Calculated properties

InAu2Sb in R-3m, +2.4% uniaxial strain along [1-100] | r²SCAN | mean transverse strain ε$_{trans}$ -0.938 %
RuAl5 in P-3m1 | r²SCAN+SOC | average DOS within approximately ±0.2 eV of the Fermi level 0.425 states/eV per atom
trigonal Mg$_4$Zn$_4$S$_7$Se in P3m1 | MN15 | calculated bandgap energy 4.54 eV
monoclinic niobium diarsenide in C2/m, biaxially strained by +3% in the (100) plane | GGA-PBEsol | cell volume per atom 18.5 Å^3/atom [experimental value: unstrained NbAs2 (C2/m): volume = 18.01 Å³/atom (295 K, diffraction)]
tetragonal Hf$_2$Nb$_2$N$_3$ in I4/mmm | r²SCAN | cell volume per atom 12.5 Å^3/atom
monoclinic silver metaphosphate in C2/m | PBEsol+D3(BJ) | electron effective mass m* 0.43 mₑ
rhombohedral ordered Hg$_{0.75}$Zn$_{0.25}$S in R3m | Stillinger-Weber (force field) (remark: without LO-TO splitting) | maximum zone-center phonon frequency (no LO-TO splitting) 443 1/cm
monoclinic Sc$_2$AlN$_3$ in C2/m | DFT-LDA | cell volume per atom 10.0 Å^3/atom
orthorhombic LaAuO$_3$ in Ama2 | MACE-MPA-0 (machine-learned potential) | cell volume per atom 15.6 Å^3/atom [experimental value: LaAuO3 (Pbcm): volume = 15.02 Å³/atom (diffraction)]
tetragonal Mg$_3$TiAg$_4$ in P4/mmm, at the lattice parameters of Mg$_3$ScAg$_4$ | r²SCAN | phonon-limited basal-plane resistivity at 300 K 23.82 uOhm cm | c-axis resistivity due to electron-phonon scattering at 300 K 19.16 uOhm cm | electron-phonon coupling strength λ 0.304 | electron mean free path at 300 K 7.049 nm
La2AlIn3Te6 in Cm | PET-OMat-S (machine-learned potential) (remark: doubtful: the cell and its end members may not have kept one structure) | excess enthalpy over a mechanical mixture of R3m LaInTe$_2$ and R3m AlInTe$_2$ 47.49 meV per atom
orthorhombic Ga$_3$AlAsP$_3$ in Pmm2 | HSE | calculated minimum vertical band gap 2.254 eV
orthorhombic RbTlGeCl$_5$Br in Imm2 | r²SCAN | cell volume per atom 27.8 Å^3/atom
tetragonal InAl$_2$P$_3$ in I$\bar{4}$m2, biaxially strained by -1% in the (001) plane | GFN1-xTB (tight binding) | cell volume per atom 22.9 Å^3/atom
orthorhombic ZrSi$_2$C$_3$ in Imm2 | PET-OMat-S (machine-learned potential) | cell volume per atom 12.3 Å^3/atom
trigonal Zn$_3$STe$_2$ in P3m1 | GGA-PBEsol | cell volume per atom 24.9 Å^3/atom
trigonal KRhS$_2$ in P$\bar{3}$m1 | GGA-PBEsol | formation energy -0.82 eV per atom
tetragonal MgCu$_2$SiTe$_4$ in I$\bar{4}$2m | GGA-PBEsol (remark: doubtful) | ε$_∞$ (isotropic average) 11.24 | long-wavelength refractive index n$_∞$ averaged over polarisation directions 3.353
BeAg2SnO4 in I-4 | HSE | calculated minimum vertical band gap 1.641 eV
orthorhombic Hf$_3$NbCN$_3$ in Amm2 | r²SCAN+D3(BJ)-ATM | average DOS within approximately ±0.2 eV of the Fermi level 0.302 states/eV per atom
tetragonal SrCu$_2$O$_2$ in I4$_1$/amd | TM (remark: doubtful: it includes the strain energy of another functional's geometry) | formation energy -1.37 eV per atom
Mg2V4CN in P-3m1 | mBEEF | formation energy -0.41 eV per atom
Hg5S3SeTe in R3m, on the lattice of Cd5S3SeTe | MACE-MPA-0 (machine-learned potential) (remark: without LO-TO splitting) | maximum zone-center phonon frequency (no LO-TO splitting) 257 1/cm
orthorhombic ordered Sn$_{0.25}$Si$_{0.25}$Ge$_{0.5}$ in Pmn2$_1$ | r²SCAN | highest Gamma-point phonon wavenumber of the calculated cell 386.3 1/cm | excess enthalpy over a mechanical mixture of Pmna SnGe and Pmna SiGe 36.27 meV per atom
SrCuIn in C2/m | GGA-PBEsol | bulk modulus 38 GPa
orthorhombic CoCuAg$_8$ in Cmmm, at the lattice parameters of CoCuPt$_8$ | GGA-PBEsol (remark: without LO-TO splitting) | maximum zone-center phonon frequency (no LO-TO splitting) 249 1/cm
Zn3STeSe in Cc | DFT-LDA (remark: doubtful: it includes the strain energy of another functional's geometry) | excess enthalpy over a mechanical mixture of Cc Zn$_3$SSe$_2$ and Cc Zn$_3$STe$_2$ 8.024 meV per atom
tetragonal Ra$_2$AuInO$_4$ in P4/mmm, biaxially strained by +1.5% in the (110) plane | GGA-PBEsol | total energy per atom referenced to zero strain 4.581 meV per atom | average in-plane stress (tensile positive) 2.536 GPa
triclinic nickel tungstate in P$\bar{1}$ | MACE-MPA-0 (machine-learned potential) (remark: not the ground state) | cell volume per atom 11.3 Å^3/atom [experimental value: NiWO4 (P2/c): volume = 10.65 Å³/atom (diffraction)]
L12 TiNi3 in Pm-3m | WC (remark: without LO-TO splitting) | maximum zone-center phonon frequency (no LO-TO splitting) 250 1/cm
orthorhombic TaMoN$_2$ in Pmma | LDA (VWN) | average DOS within approximately ±0.2 eV of the Fermi level 0.440 states/eV per atom
orthorhombic TaZr$_2$Ge$_6$ in C222 | r²SCAN | calculated bandgap energy 0.00 eV